Calculated properties

SnCdCu2S2Te2 (Fmm2), 1 GPa
functional: r2SCAN
longest Sn bond length in the first coordination shell: 2.733 Å
volumetric strain: -1.660 %

ZnCa2H3O3F3 (Cm)
functional: HSE06+BSE
electron–hole binding energy of the lowest direct excitonic state: 1.226 eV
energy of the lowest optically active exciton: 4.909 eV
refractive index at λ = 589 nm from the Bethe–Salpeter equation: 1.592

AuCuCs2I6 (I4/mmm)
functional: PBEsol
elastic stiffness constant C13: 4.79 GPa
elastic stiffness constant C33: 26.66 GPa
elastic stiffness constant C44: 3.58 GPa
ν (Hill average): 0.299
aggregate compressional wave velocity VP: 1.998 km s⁻¹
transverse acoustic velocity vT in polycrystalline form: 1.069 km s⁻¹

Pt10RhIr (C2/m), biaxial ε∥ = +3%, (001) plane
functional: r2SCAN
lowest zone-centre optic mode frequency (negative when imaginary): 75.89 cm⁻¹

La4PdPtSi6 (C2)
functional: PBEsol
bulk modulus: 103 GPa

Ti3Sr4O10 (I4/mmm), biaxial ε∥ = +0.5%, (001) plane
functional: HSE06
theoretical bandgap: 3.3 eV
lab value: Ti3Sr4O10 (I4/mmm): band gap = 3.39 eV (film, 49.3 nm, in the basal plane, ellipsometry and reflectivity)

Ag3ScY2O6 (C2/m)
functional: MACE-MPA-0 (machine-learned potential)
lowest zone-centre optic mode frequency (negative when imaginary): 38.58 cm⁻¹

BaGeAs2O8 (C2/m), biaxial ε∥ = -2%, (001) plane
functional: PBEsol
lowest zone-centre optic mode frequency (negative when imaginary): 62.91 cm⁻¹
average high-frequency dielectric constant: 3.415
n∞ (orientational average): 1.848

β-strontium cyanamide (R-3m), 4 GPa
functional: LDA
electron band mass: 0.57 mₑ

GaNb (Cmcm)
functional: PBEsol+DMFT
largest local d moment surviving at long times in the paramagnet: 0.031 Bohr magnetons
largest unscreened (instantaneous) d-shell local moment: 1.735 Bohr magnetons
quasiparticle mass renormalisation: 1.109

magnesium boron nitride (Mg3BN3) (P4/mmm), biaxial ε∥ = -3%, (001) plane
functional: r2SCAN
elastic strain energy: 20.17 meV/atom
mean in-plane stress σ∥ (positive = tensile): -10.56 GPa

Nb2ZrTe6 (P-31m)
functional: r2SCAN+rVV10
remark: without LO-TO splitting
top zone-centre optical mode: 246 cm⁻¹